Simulation summary

PBEsol predicts that silver gallium oxide (AgGaO$_{2}$) (No. 166) (lattice fixed to that of AgInO$_{2}$) has a polycrystalline shear modulus in the Voigt-Reuss-Hill approximation of 18.79 GPa, a polycrystalline Young's modulus (Hill) of 50.42 GPa, a stiffness matrix element C11 of 63.12 GPa, a stiffness matrix element C12 of 46.41 GPa, a stiffness matrix element C13 of 18.55 GPa and a stiffness matrix element C33 of 217.1 GPa.

rigid-ion Morse (force field) predicts that magnesium metagermanate (MgGeO$_{3}$) (No. 8) (uniaxial strain ε = -0.5% along [100]) has a cell volume per atom of 10.9 A^3/atom. Measurements on unstrained MgGeO3 (C2/c) find a volume of 10.88 Å³/atom (293 K, diffraction).